Simulation summary

| Compound | Symmetry | System | Theory | Remark | Result | observed |
|---|---|---|---|---|---|---|
| W2Mo2Ge3Si5 | Pm, #6 | - | MACE-MPA-0 (machine-learned potential) | - | atomic volume 14.2 A^3/atom | - |
| MgSnO2 | P42mc, #105 | - | r²SCAN+D3(BJ)-ATM | - | relative energy vs. Imma ordering 20.98 meV per atom | - |
| Cs2Ni2Cl3I3 | Cm, #8 | under uniaxial strain of -0.5% in the [001] direction | GGA-PBE | - | net magnetization 0.40 Bohr magnetons per atom | - |
| CsNbWO6 | Imma, #74 | under biaxial strain of +3% in the (100) plane | GGA-PBE | - | calculated E_g (direct) 2.860 eV | - |
| Ti3N2O3 | Cm | +0.5% biaxial strain in the (010) plane | r2SCAN meta-GGA | - | longest N bond length in the first coordination shell 2.136 Å; ε_⊥ (normal to the (010) plane) -0.403 % | - |
| rock-salt PbTe | Fm-3m | +1.5% uniaxial strain along [001], other dimensions held | GGA-PBE | - | ⟨d_NN⟩ 3.281 Å; shortest center-to-vertex distance in the Pb coordination polyhedron 3.281 Å; longest Pb bond length in the first coordination shell 3.331 Å | - |
| TaWCr2P4 | Amm2 | at 3 GPa | rev-vdW-DF2 | - | density of states N(E) averaged over approximately E_F ± 0.2 eV 0.440 states/eV per atom | - |
| K2TlIn | F-43m, #216 | - | PBE+D3(BJ) | - | atomic volume 31.9 A^3/atom | - |
| I-AuBr | I41/amd | +2% biaxial strain in the (110) plane, other dimensions held | PBE+D3(BJ) | - | strain energy E_s 2.710 meV per atom; direction-averaged in-plane stress σ_ip (positive for tension) 0.711 GPa | - |
| GdY2Zn4Sn4 | Immm | - | PBE+U | - | atomic volume 23.0 A^3/atom | - |
| LaLuO3 | P3m1, #156 | biaxially strained by +2% in the (0001) plane, cell otherwise fixed | GGA-PBEsol | - | strain energy E_s 12.08 meV per atom; direction-averaged in-plane stress σ_ip (positive for tension) 6.833 GPa | - |
| PbGeSe4 | Cmmm, #65 | - | GGA-PBE | without LO-TO splitting | highest Γ-point phonon frequency 173 1/cm | - |
| V7NiO12F4 | Cm, #8 | - | r2SCAN meta-GGA | - | net magnetization 0.46 Bohr magnetons per atom | - |
| CdRhPtBi | F-43m, #216 | - | GGA-PBEsol | - | calculated VBM–CBM gap 0.00 eV | - |
| Sr2HfTiO6 | P4/mmm, #123 | P4/mmm site ordering, fraction of unlike pairs = 67% | PBEsol+U | doubtful: it includes the strain energy of another functional's geometry | relative energy vs. Fm-3m ordering 9.107 meV per atom | - |
| LiZnPSe4 | I-4, #82 | - | PET-MAD-S 1.6 (machine-learned potential) | - | atomic volume 25.0 A^3/atom | - |
| Sr2WO5 | C2/m, #12 | - | GGA-PBE | doubtful: it includes the strain energy of another functional's geometry | ΔH_f -2.67 eV/atom | - |
| Li2PbNAs | P4/mmm | -0.5% biaxial strain in the (001) plane | optB88-vdW | - | density of states N(E) averaged over approximately E_F ± 0.2 eV 0.638 states/eV per atom; strain energy E_s 0.400 meV per atom; direction-averaged in-plane stress σ_ip (positive for tension) -0.751 GPa | - |
| Mo4SSe7 | Pm | - | rev-vdW-DF2 | - | atomic volume 20.2 A^3/atom | - |
| beta-GaN | - | under uniaxial strain of +0.8% in the [001] direction | PET-OMAD-S (machine-learned potential) | - | lowest q = 0 optical phonon frequency ν_opt (minus sign if imaginary) 527.4 1/cm | - |
| body-centered cubic Ti | - | - | GGA-PBEsol | - | atomic volume 16.5 A^3/atom | volume = 17.68 Å³/atom (298 K, diffraction) |
| TiMoRu2Si2 | Pmc21, #26 | - | GGA-PBE | - | ΔH_f -0.58 eV/atom | - |
| TaVS5 | Pm | - | DFT-LDA | - | density 4.784 g/cm³; ⟨d_NN⟩ 2.271 Å; a 4.539 Å; length of lattice vector b 4.120 Å; cell parameter along the c axis 7.283 Å; cell angle beta (conventional cell) 91.79 deg | - |
| ordered In0.5Ga0.5Se | P-3m1, #164 | - | PBE+D3(BJ) | - | hole effective mass m_h* harmonically averaged over directions 0.139 mₑ; Hill shear modulus 16.02 GPa; Young's modulus (Voigt–Reuss–Hill average) 40.39 GPa; second-order elastic constant C11 73.91 GPa; second-order elastic constant C12 22.35 GPa | - |
| Cs2HgSe | Fm-3m, #225 | - | vdW-DF-C09 | - | electron band mass 0.27 mₑ | - |
| ordered Sc0.75Al0.25N | C2/m, #12 | - | r2SCAN meta-GGA | - | electron band mass 0.33 mₑ | - |
| In6AlGaTe8 | Amm2, #38 | - | MACE-MPA-0 (machine-learned potential) | - | atomic volume 33.7 A^3/atom | - |
| Cd4STe3 | P-4m2 | - | PET-MAD-S 1.6 (machine-learned potential) | - | ΔH_f -0.62 eV/atom | - |
| ordered AlP0.75As0.25 | Amm2, #38 | - | DFT-LDA | - | ΔH_f -0.60 eV/atom | - |
| cubic CsPbBr3 | - | +4.5% [110]/[001] shear strain | PBEsol+D3(BJ) | - | hole effective mass m_h* harmonically averaged over directions 0.146 mₑ | unstrained CsPbBr3 (Pnma): hole mass = 0.24 m_e (single crystal, angle-resolved photoelectron spectroscopy) |
| AuCu3OS | R3m, #160 | - | MACE-MPA-0 (machine-learned potential) | doubtful: it relaxed to a cell whose proportions differ from the given one's by over 8% | ΔH_f -0.22 eV/atom | - |
| epsilon-Ag3Sn | - | under uniaxial strain of +0.8% in the [001] direction | DFT-LDA | - | density of states N(E) averaged over approximately E_F ± 0.2 eV 0.273 states/eV per atom; strain energy E_s 0.289 meV per atom; uniaxial stress (+ tensile, − compressive) 0.551 GPa | - |